DFT results

Calculations on trigonal Cs3LuV2O8 [No. 164] with r2SCAN meta-GGA yield a maximum local spin moment of 0.000 μB.

With HSE06@PBE, we obtain for LaYAl2O6 [R32] (-2% uniaxial strain along [0001]) a calculated lowest direct bandgap of 6.711 eV.

Calculations on HfSiO4 [I41/amd] (+3.38% shear strain between [100] and [001]) with DFT (PBE) yield a lowest zone-center optical phonon frequency (negative if imaginary) of 143.7 1/cm.

With revTPSS, we obtain for trigonal PbGe7 [No. 156] (remark: doubtful: it includes the strain energy of another functional's geometry) a formation energy from the elements of 0.14 eV atom⁻¹.

With MS2, we obtain for ZrGeO4 [Pmn21] (-1.5% biaxial strain in the (100) plane) a direction-averaged hole mass m_h (harmonic mean) of 1.735 m_e, an energy difference ΔE with respect to the unstrained lattice of 6.105 meV/atom and a half-trace of the in-plane stress tensor (compression negative) of -5.664 GPa.

With MACE-MPA-0 (machine-learned potential), we obtain for rhombohedral WTiCAl [No. 160] a lowest zone-center optical phonon frequency (negative if imaginary) of 144.3 1/cm.

Calculations on tetragonal ordered Sn0.75Ge0.25Se [No. 123] with DFT (PBEsol) yield a mean atomic volume of 25.1 Å^3/atom.

With PET-OMAD-S (machine-learned potential), we obtain for γ-CuI [F-43m] (-0.75% biaxial strain in the (111) plane) an energy difference ΔE with respect to the unstrained lattice of 0.778 meV/atom and a half-trace of the in-plane stress tensor (compression negative) of -0.633 GPa.

Calculations on hcp La [No. 194] (ε_[11-20] = -2.4%, uniaxial) with PET-MAD-S 1.6 (machine-learned potential) (remark: doubtful: it relaxed to a cell whose proportions differ from the given one's by over 8%) yield a mean atomic volume of 36.3 Å^3/atom. Experiment gives unstrained La (Fm-3m) a volume of 37.30 Å³/atom (diffraction).

With PBE+D3(BJ), we obtain for tetragonal ordered In0.5Ga0.5N [No. 115] (ε_[100] = +2%, uniaxial) an energy difference ΔE with respect to the unstrained lattice of 3.183 meV/atom and a uniaxial stress (tension positive) of 3.715 GPa.

Calculations on SiGe [P-6m2] with GFN1-xTB (tight binding) yield a mean atomic volume of 23.2 Å^3/atom.

Calculations on 2H-ZnS ((0001) in-plane biaxial strain of -1.5%, no out-of-plane cell relaxation) with DFT (PBE) yield a mean nearest-neighbour (NN) spacing of 2.333 Å, a shortest bond length from S to its first coordination sphere of 2.333 Å and a longest S bond length in the first coordination shell of 2.344 Å.

Calculations on rhombohedral Bi2FeAlO6 [No. 148] (biaxial ε_∥ = +2%, (0001) plane) with DFT (PBEsol) yield a magnetic moment per atom of 0.50 μB per atom.

With DFT (PBE), we obtain for Li2GeS3 [Cc] a unit-cell parameter a of 6.656 Å, a unit-cell edge length b of 11.97 Å, a lattice constant c of 6.489 Å, a D_calc of 2.432 g/cc, a mean nearest-neighbour (NN) spacing of 2.281 Å and a conventional unit cell angle β of 105.2 °.

Calculations on tetragonal Pt5ZnSi [No. 123] with DFT-LDA yield a mean atomic volume of 14.7 Å^3/atom.

With PET-OMat-S (machine-learned potential), we obtain for a 2D form of CuTe (both in-plane lattice constants changed by +3%) a lowest zone-center optical phonon frequency (negative if imaginary) of 64.47 1/cm.

With DFT (PBEsol), we obtain for tetragonal ScNbO4 [No. 115] (under 10 GPa pressure) a calculated lowest direct bandgap of 2.259 eV. In the lab, ScNbO4 (P2/c) shows an optical gap of 4.8 eV (from a fit with excitons, not a Tauc plot, at room temperature, by diffuse reflectance, on a powder).

With DFT (PBE), we obtain for B1 InP a D_calc of 5.698 g/cc, a mean nearest-neighbour (NN) spacing of 2.770 Å, a unit-cell parameter a of 5.539 Å and a shortest In–X distance (X any atom) of 2.770 Å. Experimentally, InP (zincblende, F-43m) has a density of 4810 kg/m³ (298 K).

With MACE-MPA-0 (machine-learned potential), we obtain for rhombohedral FeCO3 [No. 167] (under 5 GPa pressure) a mean atomic volume of 9.7 Å^3/atom. In experiments on FeCO3 (R-3c) at ambient pressure, the volume is 9.75 Å³/atom (diffraction).

Calculations on Pb3C2Ge [I-4m2] with PET-OMat-S (machine-learned potential) yield a mean atomic volume of 23.6 Å^3/atom.

With r2SCAN meta-GGA, we obtain for a 2D form of H2ZnO2 (both in-plane lattice constants changed by +2%) an energy difference ΔE with respect to the unstrained lattice of 4.209 meV/atom and an average in-plane stress (tensile positive) of 1.859 N/m.

With r2SCAN meta-GGA, we obtain for Sr2VSO6 [P-1] a maximum local spin moment of 1.830 μB.

With vdW-DF-cx, we obtain for tetragonal Cu2CN2 [No. 139] (biaxial ε_∥ = -0.75%, (100) plane) a mean atomic volume of 12.1 Å^3/atom.

Calculations on rhombohedral ordered In0.75Al0.25Sb [No. 160] (biaxial ε_∥ = +4.5%, (0001) plane) with revPBE (remark: doubtful: so small a gap may close between the k-points) yield a calculated energy gap of 0.02 eV.

Calculations on monoclinic IrAl3 [No. 12] (using the NiAl3 cell parameters) with DFT (PBE) yield a density of states N(E) averaged over approximately E_F ± 0.2 eV of 0.355 states/eV per atom.

Calculations on Ni [Fm-3m] (-2.25% uniaxial strain along [110], other dimensions held) with r2SCAN meta-GGA yield a magnetic moment per atom of 0.69 μB per atom. When unstrained Ni (Fm-3m) is measured, the saturation moment per atom is 0.6 μB (bulk).

Calculations on MgO [F-43m] (on the lattice of ZnO) with PW91 yield a calculated lowest direct bandgap of 3.434 eV. Experimentally, unstrained MgO (Fm-3m) has a band gap of 7.83 eV.

Calculations on orthorhombic YScAlN3 [No. 44] (ε_[001] = +1.2%, uniaxial) with DFT (PBEsol) yield an effective mass of electrons of 0.28 m_e.

With PBE+U, we obtain for NaTl2MnO3 [P42/mnm] a calculated lowest unoccupied minus highest occupied band energy on the Brillouin-zone sampling grid (can exceed the band gap, 0 if smaller than 0.1 eV) of 0.75 eV.

With DFT-LDA, we obtain for orthorhombic SnHfO4 [No. 65] a mean atomic volume of 12.0 Å^3/atom.

Calculations on orthorhombic TeF4 [No. 19] (under +1.5% shear between [001] and [010]) with HSE06@PBE yield a calculated lowest direct bandgap of 5.207 eV.

With DFT (PBEsol), we obtain for cubic CaLaCo2O6 [No. 225] a magnetic moment per atom of 0.39 μB per atom.